First-principles data

| Compound | Space group | System | observed | Functional | Remark | Result |
|---|---|---|---|---|---|---|
| ordered Ga$_{0.5}$Al$_{0.5}$Sb | No. 156 | - | - | HSE06@PBE | - | calculated band gap 0.76 eV |
| D022 CrNi$_3$(100) | - | thickness t = 5.2 Å | - | PBEsol | not the ground state | magnetization M 0.49 Bohr magnetons per atom |
| Sr2PdZnSi6 (010) surface | Cm | 8.8 Å thick film | - | PBE | doubtful | density of states N(E) averaged over approximately E$_F$ ± 0.2 eV 0.325 states/eV per atom |
| calcium hydride chloride(11-20) | No. 194 | thickness t = 7.7 Å | - | PBE+D3(BJ) | doubtful: it includes the strain energy of another functional's geometry | E$_{surf}$ 0.69 J m-2 |
| ordered ZrAs$_{1.5}$P$_{0.5}$ | No. 6 | Hf replacing Zr (site 4 of 4), doped with 12.5% hafnium | - | PBE | - | density of states N(E) averaged over approximately E$_F$ ± 0.4 eV 0.180 states/eV per atom |
| Heusler VMn$_2$Al(110) | No. 225 | thickness t = 6.1 Å | - | PBE | doubtful | density of states N(E) averaged over approximately E$_F$ ± 0.2 eV 0.957 states/eV per atom; near-E$_F$ spin polarization -20.42 %; maximum local spin moment 2.430 Bohr magnetons |
| SnSi$_5$C$_6$ | No. 156 | neutral vacant Si site (site 5 of 5), 36-atom simulation cell | - | PBE | - | average outward relaxation of the first-neighbor shell around the defect 0.265 Å; maximum host-atom displacement Δr$_{max}$ 0.294 Å |
| BSbO4 | I-4 | neutral Li interstitial, 24-atom cell | - | r²SCAN+D4 | - | net μ$_{spin}$ per cell 1 Bohr magnetons; maximum local spin moment 0.232 Bohr magnetons |
| K2NiF4-type Sr$_2$VO$_4$(001) | - | thickness t = 12.8 Å | - | PBE | - | vacuum work function 1.89 eV |
| ordered Hf$_{1.5}$Zr$_{0.5}$Mo$_{0.5}$W$_{0.5}$N$_3$ | No. 146 | neutral vacant Mo site, 48-atom simulation cell | - | r2SCAN | - | density of states N(E) averaged over approximately E$_F$ ± 0.4 eV 0.309 states/eV per atom |
| 4H-silicon carbide(10-10) | - | 10.7 Å thick hydrogen-passivated film | - | PBE+D4 | - | VBM depth below vacuum 5.00 eV |
| NaBeAs | No. 194 | B replacing Be, sublattice concentration 1/8 | - | r2SCAN | - | substitution energy 2.04 eV |
| ordered Sn$_{0.5}$Si$_{0.5}$O$_2$ | No. 4 | - | - | HSE06@PBE | - | calculated band gap 4.20 eV |
| VCoSi | F-43m | - | - | r2SCAN | - | a-axis length 5.381 Å; theoretical density 5.880 g/cm³; average nearest-neighbor distance ⟨d$_{NN}$⟩ 2.330 Å; minimum distance between any two atoms 2.330 Å |
| vacancy-ordered double perovskite cesium tin(IV) chloride | - | neutral vacant Cl site, 36-atom simulation cell | undoped Cs2SnCl6 (Fm-3m): optical gap 4.53 eV (powder, diffuse reflectance) | PBEsol | - | calculated largest energy gap near the Fermi level 1.768 eV; calculated ε(lowest unoccupied) − ε(highest occupied) 0.164 eV |
| Nb2Se3Te | P3m1 | neutral Te-on-Se antisite (site 2 of 3), under +1% of biaxial strain in the (0001) plane, 24-atom cell | - | optB88-vdW | - | density of states N(E) averaged over approximately E$_F$ ± 0.4 eV 0.682 states/eV per atom |
| I-copper tungsten sulfide | No. 121 | 2D form, 1 ML | - | PBE+D3(BJ) | - | hole effective mass (harmonic mean over directions) 0.572 m₀ |
| AsSbSeTe2 | R3m | sheet, 1 layer | - | PW91 | doubtful | electron affinity χ 4.03 eV |
| NaYAsBr(11-20) | No. 160 | thickness t = 4.1 Å | - | PET-OMat-S (machine-learned potential) | - | E$_{surf}$ 0.49 J m-2 |
| Ca4P2O | I4/mmm | N substituting for O, 1 in 5 | - | PBE | - | calculated largest energy gap near the Fermi level 1.243 eV; calculated ε(lowest unoccupied) − ε(highest occupied) 0.000 eV |
| ordered WSe$_{0.25}$Te$_{1.75}$ | No. 156 | - | - | rVV10 | - | a-axis length 3.565 Å; lattice parameter c 28.26 Å |
| rock-salt lead(II) sulfide | No. 225 | - | band gap 0.42 eV (300 K) | HSE06@PBE | - | calculated band gap 0.50 eV |
| titanium(IV) chloride | No. 13 | - | - | PBE+D3(BJ) | doubtful | hole effective mass (harmonic mean over directions) 1.298 m₀ |
| Fe$_3$Ni$_2$ | - | thin film exposing the (0001) face, slab thickness ca. 8 Å, Miller indices {111} referred to the underlying cubic lattice | - | WC | - | density of states N(E) averaged over approximately E$_F$ ± 0.2 eV 1.350 states/eV per atom; near-E$_F$ spin polarization -66.90 %; maximum local spin moment 3.033 Bohr magnetons |